{"formula": "ZnSe (zinc(II) selenide)", "sg": "P4/nmm", "case": "+3% biaxial strain parallel to (001)", "xc": "revPBE+D3(BJ)", "elastic strain energy [meV/atom]": 6.368, "mean in-plane stress (negative in compression) [GPa]": 1.638}
{"formula": "Ga₂SbCl", "sg": "R3̄m", "xc": "PET-MAD-S 1.6 (machine-learned potential)", "V/N [Å³/atom]": 24.4}
{"formula": "K2PdF4", "sg": "I4/mmm", "xc": "MACE-MPA-0 (machine-learned potential)", "G_VRH [GPa]": 15.53, "VRH-averaged elastic modulus E [GPa]": 41.26, "elastic tensor component C11 [GPa]": 69.76, "elastic tensor component C12 [GPa]": 22.61, "elastic tensor component C13 [GPa]": 26.35, "elastic tensor component C33 [GPa]": 69.94}
{"formula": "SnO", "sg": "Fm-3m", "xc": "GGA-PBEsol", "V/N [Å³/atom]": 15.9, "lab value": "SnO (P4/nmm): volume 18.13 Å³/atom (296 K, diffraction)"}
{"formula": "ordered AlP₀.₈Sb₀.₂", "sg": "I4̄", "xc": "GFN1-xTB (tight binding)", "V/N [Å³/atom]": 21.9}
{"formula": "Sn₄InAgAu₂", "sg": "P2/m", "case": "lattice fixed to that of Au₂CuInSn₄", "xc": "rev-vdW-DF2", "calculated band-gap energy [eV]": 0.00}
{"formula": "BiFe₂AsO₆", "sg": "R3", "case": "ferromagnetic", "xc": "SCAN", "DOS near E_F (about ±0.2 eV) [states/eV per atom]": 0.347, "electron spin polarization in an energy window around E_F [%]": -100, "maximum spin magnetic moment on a single atom [Bohr magnetons]": 3.918}
{"formula": "AlGaBSb₃", "sg": "Cm", "xc": "r2SCAN meta-GGA", "remark": "doubtful: it includes the strain energy of another functional's geometry", "E_f [eV atom⁻¹]": 0.26}